AlHfSi in Cmcm by r²SCAN -> volume per atom 16.4 Å^3/atom
Ga₃PtMg₃Ge₂ in P-62m by r²SCAN -> volume per atom 17.6 Å^3/atom
Ba2EuO4 in I4/mmm by r²SCAN -> volume per atom 18.4 Å^3/atom
Zr₄CeS₈ in R-3m by r²SCAN -> volume per atom 23.7 Å^3/atom
MnNaFr₂H₆ in P-3m1 by r²SCAN -> volume per atom 19.5 Å^3/atom
NaCl-type TbTe by r2SCAN+rVV10 -> volume per atom 28.9 Å^3/atom; vs measured: volume = 28.89 Å³/atom (diffraction)
La2Cu4GaGe3 in P-4m2 by r²SCAN -> volume per atom 18.0 Å^3/atom
BiAlAu₆Ba₂ in R-3m by r²SCAN -> volume per atom 25.9 Å^3/atom
V₂In₃F₉ in R-3c by r2SCAN+U -> volume per atom 16.8 Å^3/atom
RuSeS in Pmn2₁ by r²SCAN -> volume per atom 16.9 Å^3/atom
Ba5Pu2O12 in P-1 by r2SCAN+U -> volume per atom 19.2 Å^3/atom
Bi₃Eu₂SrNa₃ in Amm2 by r2SCAN+rVV10 -> volume per atom 32.1 Å^3/atom
Fe₅Sr₅O₁₄ in Pmmm by r2SCAN+U -> volume per atom 12.0 Å^3/atom
C₁₆H₁₆ in P2₁/c by r2SCAN+rVV10 -> volume per atom 8.2 Å^3/atom; vs measured: volume = 8.82 Å³/atom (296 K, diffraction)
Al₁₁MnLa in C2/m by r²SCAN -> volume per atom 17.2 Å^3/atom
Na2SnTeS4 in I-4 by r2SCAN+rVV10 -> volume per atom 24.2 Å^3/atom
Ni3Co3Te2O16 in Cm by r2SCAN+U -> volume per atom 10.3 Å^3/atom
RuLaGe₃ in I4mm by r²SCAN -> volume per atom 19.9 Å^3/atom
Au₃SiBi in Pmn2₁ by r²SCAN -> volume per atom 21.7 Å^3/atom
Fe₂BaCsCl₈ in C2/m by r2SCAN+U+rVV10 -> volume per atom 31.3 Å^3/atom
InLa₅Te₈ in I-4 by r2SCAN+rVV10 -> volume per atom 32.6 Å^3/atom
Cr₃WP₆O₂₄ in P1 by r2SCAN+U -> volume per atom 12.6 Å^3/atom
Hf3Zr3IrSb2 in P-62m by r²SCAN -> volume per atom 21.5 Å^3/atom
ZrCeGe₂O₈ in I-4m2 by r²SCAN -> volume per atom 12.6 Å^3/atom
Sn₃Ni₂Ca in C2/m by r²SCAN -> volume per atom 20.4 Å^3/atom
CuMn₅P₆O₂₄ in P1 by r2SCAN+U -> volume per atom 11.9 Å^3/atom
PbCa₂Cs₃F₉ in P-3m1 by r²SCAN -> volume per atom 19.7 Å^3/atom
Ru₂NiBaO₈ in C2/m by r2SCAN+U -> volume per atom 15.4 Å^3/atom
SnCd₂S₄ in I-4 by r2SCAN+rVV10 -> volume per atom 25.1 Å^3/atom
Na3LiCoTeO6 in C2 by r2SCAN+U -> volume per atom 10.9 Å^3/atom
ZrTi5Sn3 in P63/mcm by r²SCAN -> volume per atom 18.9 Å^3/atom
Na₃VS₃O₁₂ in P-1 by r2SCAN+U -> volume per atom 12.4 Å^3/atom; vs measured: Na3VS3O12 (R-3): volume = 12.47 Å³/atom (293 K, diffraction)